Simulation summary

Task: estimate the a search for surface states (r2SCAN) result for Zn4Be6Ge3Si7N20 (space group Pm, no. 6).
Answer: computed total extent of surface states into the band gap 0.14 eV, computed band gap narrowing due to occupied surface states 0.05 eV and computed energy depth to which empty surface states extend into the bandgap 0.08 eV

Task: estimate the r2SCAN result for KLaMgTeO6 (space group I-4).
Answer: enthalpy of formation -2.40 eV per atom

Task: estimate the r2SCAN result for LiNiVO4 (space group P4122, no. 91).
Answer: crystallographic density Dx 4.40 g/cm3, decomposition energy ΔEd (compound minus competing phases) -9 meV atom⁻¹ and cohesive energy Ec 5.38 eV per atom
Experiment gives LiNiVO4 (spinel, Fd-3m) a density of 4.328 g/cm³ (X-ray density).

Task: estimate the r2SCAN result for MgNi2Bi (space group Fm-3m).
Answer: average volume per atom 15.6 Å^3/atom

Task: estimate the HSE06 result for Li2Mo6Se3S3 (space group P-3, no. 147).
Answer: computed smallest direct gap 0.48 eV

Q: What does r2SCAN+U give for 1T-Li2NiO2?
A: The average volume per atom is 8.3 Å^3/atom.
Experiment gives Li2NiO2 (Immm) a volume of 9.39 Å³/atom (diffraction).

Q: What does r2SCAN+U give for Sc7IrMo8O32 (space group P2, no. 3)?
A: The magnetic moment per atom is 0.00 μ_B/atom.

Task: estimate the r2SCAN result for BaCu4O4 (space group P4/nbm, no. 125) (remark: the magnetic order is undecided).
Answer: magnetic moment per atom 0.22 μ_B/atom